Calculations on OsCs₂O₂F₄ in C2/m, no. 12 (-1.2% uniaxial strain along [001]) with HSE06 hybrid DFT yield a computed direct gap E_g,dir of 3.173 eV.
With HSE06 hybrid DFT, we obtain for orthorhombic Bi₂SiO₅ in Cmc2₁, no. 36 (+2.4% shear strain between [001] and [010]) a computed direct gap E_g,dir of 4.017 eV.
Calculations on GaBNAs in Amm2, no. 38 with sX-LDA yield a computed direct gap E_g,dir of 2.245 eV.
With HSE06 hybrid DFT, we obtain for α-Li₂O (+4.5% uniaxial strain along [001]) a computed direct gap E_g,dir of 6.832 eV, a ΔE vs. the undeformed cell of 10.52 meV/atom and a uniaxial stress (+ tensile, − compressive) of 9.352 GPa.
With HISS+SOC, we obtain for SnHgCu₂Se₃Te in Cm, no. 8 (remark: doubtful) a computed direct gap E_g,dir of 0.481 eV.
Calculations on CdCa₂AsSb in Cmc2₁, no. 36 (on the lattice of Ca2MgAsSb) with HSE06 hybrid DFT yield a computed direct gap E_g,dir of 1.325 eV.
Calculations on GaIn₃Mg₂O₈ in R3̄m, no. 166 (-3.6% biaxial strain in the (11-20) plane) with DFT-LDA yield a computed direct gap E_g,dir of 2.115 eV.
Calculations on ZnNaP in P4/nmm, no. 129 with HSE06 hybrid DFT yield a computed direct gap E_g,dir of 1.652 eV.
With MS1, we obtain for SrSn2Br5Cl in Cm a computed direct gap E_g,dir of 2.900 eV.
With DFT (PBEsol), we obtain for AlGaIn₂Sb₃As in P1, no. 1 (-1% biaxial strain in the (001) plane) (remark: doubtful: the gap is so narrow that the bands may be crossed or inverted) a computed direct gap E_g,dir of 0.132 eV.
With PBE0, we obtain for In₄Al₂PBi₅ in P3m1, no. 156 (on the lattice of In4Al2PSb5) (remark: doubtful) a computed direct gap E_g,dir of 0.187 eV.
With HSEsol, we obtain for HfIn₂MgO₆ in R3, no. 146 (-4.5% uniaxial strain along [11-20]) a computed direct gap E_g,dir of 4.128 eV.
With B3LYP, we obtain for SnCa₂GeS₄ in P2/m, no. 10 a computed direct gap E_g,dir of 2.383 eV, a Voigt–Reuss–Hill shear modulus of 35.84 GPa, a Hill-averaged Young's modulus of 88.72 GPa, a Poisson's ratio (Voigt–Reuss–Hill average) of 0.238, a longitudinal acoustic velocity (polycrystalline average) of 5.505 km/s and a transverse sound velocity v_t of the polycrystalline aggregate of 3.229 km/s.
Calculations on Al₃AsSb₂ in Imm2, no. 44 (at 3 GPa) with PBE0 yield a computed direct gap E_g,dir of 2.397 eV.
With GW (G0W0 from PBE), we obtain for Tl2Ga2S3Te in P3m1 (at 1 GPa) a computed direct gap E_g,dir of 0.314 eV.
Calculations on wakefieldite (VYO₄) (+0.5% uniaxial strain along [001]) with DFT (PBEsol) yield a computed direct gap E_g,dir of 2.872 eV. As measured, unstrained VYO4 (zircon, I41/amd) has a band gap of 3.8 eV (single crystal, optical absorption and reflectance).
Calculations on SrSiTeO₆ in P6̄c2, no. 188 (on the lattice of BaSiTeO6) with DD-r2SCANH yield a computed direct gap E_g,dir of 7.048 eV.
Calculations on BaSrTe2 in R-3m with DFT (PBEsol) yield a computed direct gap E_g,dir of 2.014 eV.
With HSE06+D3(BJ), we obtain for Sn₂PtS₅Se in P3m1, no. 156 a computed direct gap E_g,dir of 2.171 eV and a directionally averaged hole effective mass (harmonic mean) of 1.169 m0.
Calculations on In3GaP3As in Cm (-1.2% biaxial strain in the (001) plane) with DSH yield a computed direct gap E_g,dir of 1.226 eV.
With r2SCAN meta-GGA, we obtain for InAgCa₂Te₄ in I4̄2m, no. 121 a computed direct gap E_g,dir of 1.675 eV.
Calculations on ordered Mg₀.₈Zn₀.₂Te in I4̄m2, no. 119 with mBJ yield a computed direct gap E_g,dir of 2.959 eV.
Calculations on wurtzite ZnTe (+1% biaxial strain in the (11-20) plane) with HSE06 hybrid DFT yield a computed direct gap E_g,dir of 2.050 eV, a ΔE vs. the undeformed cell of 1.637 meV/atom and an average in-plane stress (σ_xx + σ_yy)/2 (tensile > 0) of 0.906 GPa. Experiment gives ZnTe (P63mc) a band gap of 2.3 eV (nanostructure, micro-photoluminescence of single nanowires at room temperature).
With HSE06 hybrid DFT, we obtain for Zn₃CdS₃Se in R3m, no. 160 (+3% shear strain between [0001] and [11-20]) a computed direct gap E_g,dir of 2.312 eV, a ΔE vs. the undeformed cell of 1.446 meV/atom and a σ_shear of 0.699 GPa.
Calculations on Zn₃Be₃S₅Se in P3m1, no. 156 with HSE06 hybrid DFT yield a computed direct gap E_g,dir of 3.364 eV.
With HSE06 hybrid DFT, we obtain for GaInSc₂N₄ in Pm, no. 6 (on the lattice of Sc2InAlN4) a computed direct gap E_g,dir of 2.880 eV.
With r2SCAN+SOC, we obtain for CaWO4 in I41/a a computed direct gap E_g,dir of 4.562 eV.
Calculations on Sn₂Ge₃S₂Te₃ in Cm, no. 8 (+1% uniaxial strain along [100]) with DFT (PBEsol) yield a computed direct gap E_g,dir of 0.318 eV.
Calculations on Mg2AsH in R-3m with HSE06 hybrid DFT yield a computed direct gap E_g,dir of 2.990 eV.
Calculations on Sn₃Ga₃Sr₂BaH₃ in R3, no. 146 (on the lattice of BaSr2In3Sn3H3) with r2SCAN meta-GGA (remark: doubtful: the gap is so narrow that the bands may be crossed or inverted) yield a computed direct gap E_g,dir of 0.097 eV.
Calculations on CaF2 in Fm-3m (+3.38% shear strain between [001] and [110]) with DFT (PBEsol) yield a computed direct gap E_g,dir of 7.490 eV. In the lab, unstrained CaF2 (Fm-3m) shows a smallest direct gap of 12.1 eV (far-UV reflectance).
Calculations on NbCsCl₆ in R3̄, no. 148 (at 8 GPa) with r2SCAN meta-GGA yield a computed direct gap E_g,dir of 2.482 eV.